{"formula": "C16H11N3", "sg": "No. 2", "case": "under 2 GPa", "xc": "r²SCAN", "calculated smallest direct gap [eV]": 1.843}
{"formula": "NaSnCl3", "sg": "P1", "case": "on the lattice of AgSnCl3", "xc": "evGW0@r2SCAN", "calculated smallest direct gap [eV]": 5.501}
{"formula": "ordered Zr0.5Ti0.5Se3", "sg": "No. 2", "xc": "HISS", "calculated smallest direct gap [eV]": 1.376}
{"formula": "Sr2BiNbO6", "sg": "C2/m", "xc": "r2SCAN0", "calculated smallest direct gap [eV]": 4.108}
{"formula": "CaPbTeO6", "sg": "No. 149", "xc": "DD-PBE0", "calculated smallest direct gap [eV]": 4.189}
{"formula": "ordered MoSSe0.5Te0.5", "case": "free-standing 2D crystal", "xc": "HSE06", "calculated smallest direct gap [eV]": 1.911}
{"formula": "AlHBrI", "sg": "No. 164", "xc": "HSE06+D3(BJ)", "calculated smallest direct gap [eV]": 2.178}
{"formula": "C8H4N2S2", "sg": "P21/c", "xc": "PBEsol+D3(BJ)", "calculated smallest direct gap [eV]": 2.863}
{"formula": "C4H9NO4Se", "sg": "No. 7", "case": "biaxially strained by +0.8% in the (001) plane", "xc": "r2SCAN+D4+SOC", "calculated smallest direct gap [eV]": 4.329}
{"formula": "LaAgTiO4", "sg": "No. 129", "case": "under 9 GPa", "xc": "HSE06", "calculated smallest direct gap [eV]": 3.947}
{"formula": "Mg2SnCdSe4", "sg": "No. 12", "case": "biaxially strained by -0.75% in the (010) plane", "xc": "B3LYP", "calculated smallest direct gap [eV]": 2.540}
{"formula": "SbSO", "sg": "I4/mmm", "xc": "HSE06", "remark": "doubtful", "calculated smallest direct gap [eV]": 1.349}
{"formula": "CdZrF6", "sg": "No. 163", "case": "same cell size and shape as ZnZrF6", "xc": "r²SCAN", "calculated smallest direct gap [eV]": 6.628}
{"formula": "Cu2ZnGeS4", "sg": "Ama2", "case": "-2% biaxial strain in the (001) plane", "xc": "HSE06", "remark": "doubtful: the cell may not be fully relaxed", "calculated smallest direct gap [eV]": 1.530, "median energy of the optical transitions [eV]": 6.795, "energy relative to the unstrained cell [meV/atom]": 7.205, "mean in-plane stress, positive in tension [GPa]": -2.347, "observed": "unstrained Cu2ZnGeS4 (Pmn21): smallest direct gap 2.38 eV (300 K, electrolyte electroreflectance)"}
{"formula": "La3CuSnSe7", "sg": "P63", "case": "+2% biaxial strain in the (0001) plane, other dimensions held", "xc": "PBEsol", "calculated smallest direct gap [eV]": 1.322}
{"formula": "Ga3Se2S", "sg": "No. 156", "case": "biaxially strained by -0.75% in the (0001) plane", "xc": "DD-RSH-CAM", "calculated smallest direct gap [eV]": 2.413}